At the r2SCAN meta-GGA level, the (11-20) surface of PrPd2Ga3 (P6/mmm) shows a work function of 4.12 eV.
According to r2SCAN meta-GGA, the (101) face of BaAlGeF (P4/nmm, tetragonal) has a work function of 3.68 eV.
According to r2SCAN meta-GGA, the (001) surface of Ta3O8 (Pmma) has a work function of 7.18 eV.
At the r2SCAN meta-GGA level, the (01-12) face of PrAgAl2 (R-3m, rhombohedral) shows a work function of 3.44 eV.
According to r2SCAN meta-GGA, the (211) face of Hf2N (dihafnium nitride) (Pnnm, orthorhombic) has a work function of 3.29 eV.
At the r2SCAN meta-GGA level, the (310) face of Sc5As2 (C2/c, monoclinic) shows a work function of 3.39 eV.
According to r2SCAN meta-GGA, the (0001) face of hcp titanium has a work function of 4.52 eV. In the lab, the (0001) surface of Ti (P63/mmc) shows a work function of 4.45 eV ((0001) face).
At the r2SCAN meta-GGA level, the (101) face of HfNi2ZnAl4 (I4/mmm, tetragonal) (treated as non-magnetic) shows a work function of 4.64 eV.
At the r2SCAN meta-GGA level, the (001) face of Hf2Ni2P3 (C2/m, monoclinic) (treated as non-magnetic) shows a work function of 3.19 eV.
At the r2SCAN meta-GGA level, the (100) face of MgTaN2 (I41/amd, tetragonal) shows a work function of 2.22 eV.
At the r2SCAN meta-GGA level, the (105) surface of HfCo2Si2 (I4/mmm) (no spin) shows a work function of 4.22 eV.
At the r2SCAN meta-GGA level, the (131) face of Nb5Sn (Cmmm, orthorhombic) shows a work function of 4.45 eV.
At the r2SCAN meta-GGA level, the (131) surface of MgAg2Au3 (Cmmm) shows a work function of 4.55 eV.
At the r2SCAN meta-GGA level, the (100) surface of Y3Te2 (Pnma) shows a work function of 3.39 eV.
At the r2SCAN meta-GGA level, the (010) face of Ca2Pt2In (C2/c, monoclinic) shows a work function of 3.35 eV.
At the r2SCAN meta-GGA level, the (01-18) surface of Pr4N3 (R-3m) shows a work function of 2.51 eV.
At the r2SCAN meta-GGA level, the (11-23) face of Zr2NiAl3 (R-3m, rhombohedral) shows a work function of 4.02 eV.
At the r2SCAN meta-GGA level, the (001) surface of HfZr4N5 (I4/m) shows a work function of 2.15 eV.
According to r2SCAN meta-GGA, the (301) face of Th2Cu2Sn (P4/mbm, tetragonal) has a work function of 3.30 eV.
According to r²SCAN+rVV10, the (110) face of MnFeGa2 (P4/mmm, tetragonal) has a work function of 4.14 eV.
According to r2SCAN meta-GGA, the (11-20) face of TaGeSi (P3212, trigonal) has a work function of 4.29 eV.
According to r2SCAN meta-GGA, the (211) face of Tm2Ru (I4/mcm, tetragonal) has a work function of 2.72 eV.
At the r2SCAN meta-GGA level, the (110) surface of GaTi3N4 (Pm-3m) shows a work function of 3.42 eV.
At the r²SCAN+rVV10 level, the (100) face of orthorhombic lanthanum titanium trioxide shows a work function of 2.89 eV.